PBEsol+D3(BJ) run on rhombohedral antimony selenide finished: volume = 24.8 Å³/atom; vs experimental value: Sb2Se3 (Pnma): volume = 26.92 Å³/atom (diffraction)
PBEsol run on NaAuC2N2 (R-3) finished: volume = 17.0 Å³/atom
GFN1-xTB (tight binding) run on monoclinic IrCoNi2Si4 (#6), biaxially strained by -2.4% in the (001) plane (remark: doubtful: it relaxed to a cell whose proportions differ from the given one's by over 8%) finished: volume = 13.4 Å³/atom
PBEsol run on V2N (P42/mnm) finished: volume = 10.5 Å³/atom
PBE run on cubic LiIrIn2 (#225) finished: volume = 17.5 Å³/atom; vs experimental value: volume = 16.88 Å³/atom (diffraction)
PBEsol run on SiC (P3m1) finished: volume = 10.4 Å³/atom; vs experimental value: SiC (24-layer polytype, R3m): volume = 10.37 Å³/atom (diffraction)
GFN1-xTB (tight binding) run on trigonal ordered Ge0.625Si0.375 (#156), ε_[1-100] = +1.2%, uniaxial finished: volume = 23.5 Å³/atom
vdW-DF run on hexagonal Nb3S4 (#176) finished: volume = 20.3 Å³/atom
PBEsol run on Cs2Cu2Cl3Br3 (Cm), +1.6% uniaxial strain along [010] finished: volume = 28.3 Å³/atom
PBEsol run on rhombohedral AgCrSeTe (#160), biaxially strained by -1.5% in the (0001) plane finished: volume = 26.0 Å³/atom
PBEsol run on orthorhombic Cr3GaB4 (#47) finished: volume = 8.6 Å³/atom
SevenNet-0+D3(BJ) (machine-learned potential) run on rhombohedral Bi2Sb2S3Te3 (#160), biaxially strained by +1% in the (001) plane finished: volume = 28.5 Å³/atom
LDA run on Zr2InC MAX phase, biaxially strained by -1% in the (0001) plane finished: volume = 17.1 Å³/atom
r2SCAN run on monoclinic Mg4ZrSnO8 (#10) finished: volume = 11.3 Å³/atom
EAM (force field) run on cubic ZrCo2 (#227) finished: volume = 13.9 Å³/atom; vs experimental value: volume = 13.89 Å³/atom (diffraction)
r2SCAN run on hexagonal AgPtAu2 (#187) finished: volume = 16.8 Å³/atom
SevenNet-0 (machine-learned potential) run on orthorhombic CrTiZrN3 (#44), biaxially strained by +2% in the (001) plane finished: volume = 10.6 Å³/atom
PET-OMat-S+D3(BJ) (machine-learned potential) run on trigonal titanium dioxide (#154) finished: volume = 19.9 Å³/atom; vs experimental value: TiO2 (P42/mnm): volume = 10.39 Å³/atom (300 K, diffraction)
PET-OMat-S (machine-learned potential) run on tetragonal Ti3TaNb4Ru8 (#99), at a pressure of 16 GPa finished: volume = 14.6 Å³/atom
PBEsol run on hexagonal Fe11Ni (#187) (remark: doubtful) finished: volume = 9.9 Å³/atom
MACE-MPA-0 (machine-learned potential) run on rhombohedral nickel monoaluminide (#166), ε_[1-100] = -0.8%, uniaxial finished: volume = 12.4 Å³/atom; vs experimental value: unstrained NiAl (Pm-3m): volume = 11.96 Å³/atom (diffraction)
PBE run on monoclinic Ti6TaVC4 (#8), at a pressure of 6 GPa finished: volume = 12.6 Å³/atom
PET-MAD-S 1.6+D3(BJ) (machine-learned potential) run on monoclinic CdSnO2 (#11) finished: volume = 16.7 Å³/atom
non-SCC DFTB (tight binding) run on alpha-silicon nitride (#159) finished: volume = 10.4 Å³/atom; vs experimental value: volume = 10.49 Å³/atom (diffraction)